Simulation summary

LAK gives TaTiSiGe (Pm) an atomic volume of 15.9 Å^3/atom.
PET-OMat-S (machine-learned potential) predicts that CsAgF2 (P4/mmm, No. 123) has an atomic volume of 22.6 Å^3/atom.
PBEsol gives HfZrTi2Si4 (Pm, No. 6) (+3% [010] uniaxial strain) (remark: doubtful: the k-mesh, or the interpolation on it, may be too coarse) an electronic DOS in a window of about ±0.2 eV centered on the Fermi energy of 0.271 states/eV per atom.
PBEsol predicts that PdNi2 (Immm, No. 71) has an atomic volume of 11.9 Å^3/atom.
PBEsol gives In6P3As2Sb (P-4m2, No. 115) (-3.6% [110] uniaxial strain, lateral dimensions fixed) a mean NN distance of 2.567 Å, a shortest In–neighbor distance in the first coordination shell of 2.541 Å and a longest center-to-vertex distance in the In coordination polyhedron of 2.735 Å.
PET-OMat-S (machine-learned potential) predicts that Ru2Ir5Co5 (P3m1, No. 156) has an atomic volume of 13.1 Å^3/atom.
PBEsol predicts that TiGaAl (I41md, No. 109) (+3% [001] uniaxial strain) has an atomic volume of 15.5 Å^3/atom.
PBE predicts that YAlO3 (yttrium orthoaluminate) (R32, No. 155) has a shear modulus (VRH average) of 73.79 GPa, a modulus of elasticity (Hill average) of 193.6 GPa, an elastic stiffness coefficient c11 of 303.5 GPa, an elastic stiffness coefficient c12 of 144.9 GPa and an elastic stiffness coefficient c13 of 111.9 GPa.
PBE gives rock-salt titanium nitride ([001]–[110] shear strain: +1.5%) a lowest ω_opt(Γ) (< 0 if imaginary) of 502.6 cm^-1.
rev-vdW-DF2 gives ordered W0.25Mo0.75O3 (Pm, No. 6) (biaxially strained by -1% in the (001) plane) a lattice parameter along the a axis of 3.830 Å, a lattice parameter b of 3.684 Å, a unit cell dimension c of 14.41 Å, a mass density of 5.419 g/cc, a mean NN distance of 1.776 Å and a shortest Mo–neighbor distance in the first coordination shell of 1.680 Å.
r²SCAN gives a 2D slab of ordered InTe0.5Se0.5 (biaxially strained in plane by +2.25%) (remark: without LO-TO splitting) a maximum zone-center phonon frequency (no LO-TO splitting) of 204 cm^-1.
PBEsol gives BAlNP (R3m, No. 160) (biaxially strained by -1% in the (0001) plane) an out-of-plane strain normal to (0001) of 0.306 %.
PET-OMat-S (machine-learned potential) predicts that NaPtGe3 (I4mm) has a bulk elastic modulus of 65 GPa.
AM05 gives α-AlF3 (R-3c) a shear modulus (VRH average) of 53.18 GPa, a modulus of elasticity (Hill average) of 97.64 GPa, an elastic stiffness coefficient c11 of 95.02 GPa, an elastic stiffness coefficient c12 of -50.81 GPa and an elastic stiffness coefficient c13 of 14.83 GPa.
TPSS predicts that VPt2Si3 (Pmc21, No. 26) has an electronic DOS in a window of about ±0.4 eV centered on the Fermi energy of 0.348 states/eV per atom.
Experiment gives Cs2S3 (Cmc21) a volume of 34.21 Å³/atom (diffraction). MACE-MPA-0 (machine-learned potential) gives Cs2S3 (dicesium trisulfide) (Cmc21, No. 36) an atomic volume of 36.8 Å^3/atom.
PBE predicts that NaScMn4As4 (C2/m, No. 12) (biaxially strained by +1% in the (010) plane) has an electronic DOS in a window of about ±0.2 eV centered on the Fermi energy of 0.591 states/eV per atom, a spin polarization P close to the Fermi level of -11.91 % and a maximum site-projected spin moment of 2.011 μ_B.
PBEsol gives ordered MgS0.5Te0.5 (P4/mmm, No. 123) a hole effective mass (harmonic mean over directions) of 0.350 m₀.
PBEsol gives HfNbO4 (P-4m2, No. 115) (+2.4% [001] uniaxial strain) a mean transverse normal strain of -0.269 %.
MACE-MPA-0 (machine-learned potential) gives In3GaN4 (Pm) (+3% uniaxial strain along [010], other dimensions held) a strain energy per atom of 7.968 meV/atom and an applied uniaxial stress (σ > 0 for tension) of 5.557 GPa.
Experimentally, unstrained LaCo5 (P6/mmm) has a volume of 14.96 Å³/atom (diffraction). PET-OMat-S (machine-learned potential) gives CaCu5-type LaCo5 (P6/mmm, No. 191) (biaxially strained by +0.8% in the (11-20) plane) an atomic volume of 14.5 Å^3/atom.
MACE-MPA-0 (machine-learned potential) gives Bi4O4SeTe (C2/m, No. 12) (remark: without LO-TO splitting) a maximum zone-center phonon frequency (no LO-TO splitting) of 412 cm^-1.
PBEsol predicts that ordered Cd0.5Zn0.5S (P3m1, No. 156) (-1.2% [0001] uniaxial strain) has an atomic volume of 21.8 Å^3/atom.
PBEsol gives ordered Hf0.25Ti0.75O2 (Cmmm, No. 65) (biaxially strained by +0.5% in the (001) plane) a strain energy per atom of 0.509 meV/atom and an average of the two in-plane principal stresses (tension taken as positive) of 1.828 GPa.